Computed values

Within LDA, PbVCO (No. 156) is found to have a volume of 15.2 Å³ per atom.
inverse perovskite Sc3AlC was studied in PBEsol, where its volume equals 17.8 Å³ per atom.
ordered W0.5Mo0.5S2 (No. 164) (-2% (0001) biaxial strain) was studied in GFN1-xTB (tight binding) (remark: doubtful: it relaxed to a cell whose proportions differ from the given one's by over 8%), where its volume equals 16.7 Å³ per atom.
ordered Mg0.5Zn0.5Sc2O4 (No. 216) (under uniaxial strain of +1.2% in the [001] direction) was studied in r2SCAN, where its volume equals 12.0 Å³ per atom.
H3TeCCl3 (No. 14) (under uniaxial strain of +1% in the [010] direction) was studied in rev-vdW-DF2, where its volume equals 18.6 Å³ per atom. As measured, unstrained H3TeCCl3 (P21/c) has a volume of 18.84 Å³/atom (diffraction).
Within PET-OMAD-S (machine-learned potential), HfTi3Si2Ge2 (Pm) is found to have a volume of 15.6 Å³ per atom.
Au3In4Sn2 (No. 156) was studied in r2SCAN, where its volume equals 24.2 Å³ per atom.
ordered In0.5Ga0.5AlO3 (No. 8) was studied in PBE, where its volume equals 11.0 Å³ per atom.
CuAu-ordered Ga2SbAs (P-4m2) (+0.8% biaxial strain in the (100) plane) was studied in optB88-vdW, where its volume equals 27.6 Å³ per atom.
Within PET-OMat-S (machine-learned potential), Fe4GaS8 (No. 216) (remark: not the ground state) is found to have a volume of 16.5 Å³ per atom.
Cs5Sr2As3 (No. 139) (+0.75% (100) biaxial strain) was studied in WC, where its volume equals 39.5 Å³ per atom.
Within MACE-MPA-0 (machine-learned potential), MgNb2O6 (magnesium niobate) (No. 113) (under uniaxial strain of +1.5% in the [110] direction) is found to have a volume of 12.2 Å³ per atom. In experiments on unstrained MgNb2O6 (Pbcn), the volume is 11.31 Å³/atom (diffraction).
Within PET-OMat-S+D3(BJ) (machine-learned potential), CdI2-type hafnium disulfide is found to have a volume of 21.5 Å³ per atom.
CsCl-type PdMg was studied in WC, where its volume equals 15.6 Å³ per atom. In experiments on it, the volume is 15.19 Å³/atom (diffraction).
NbCoCu (Imma) (+1.2% uniaxial strain along [001]) was studied in PBEsol, where its volume equals 12.8 Å³ per atom.
Within PBE, Ti2TaNi2Al11 (No. 99) is found to have a volume of 15.1 Å³ per atom.
L12 TaIr3 (Pm-3m) was studied in PW91, where its volume equals 15.1 Å³ per atom. Experiment gives TaIr3 (Pm-3m) a volume of 14.70 Å³/atom (diffraction).
jadeite (NaAlSi2O6) (C2/c) (+1.5% biaxial strain in the (001) plane) was studied in PBE, where its volume equals 10.7 Å³ per atom. In the lab, unstrained NaAlSi2O6 (C2/c) shows a volume of 10.03 Å³/atom (114 K, diffraction).
Within LDA, ordered Ta0.5Nb0.5As0.5P0.5 (No. 44) (2.5 GPa) is found to have a volume of 16.0 Å³ per atom.
Within PBE, Pt3Zn3Sn2 (No. 25) is found to have a volume of 18.1 Å³ per atom.
Within LDA, MnTe (manganese telluride) (No. 225) is found to have a volume of 20.5 Å³ per atom. As measured, MnTe (P63/mmc) has a volume of 25.25 Å³/atom (diffraction).
La2AgZnSb4 (P-4m2) (-3% biaxial strain in the (001) plane) was studied in PET-OMAD-S (machine-learned potential), where its volume equals 24.6 Å³ per atom.
PtCoB2 (No. 31) was studied in PBE, where its volume equals 9.6 Å³ per atom.
Within optB88-vdW, Ba2AgSb (Fm-3m) (-1.5% biaxial strain in the (001) plane) is found to have a volume of 36.1 Å³ per atom.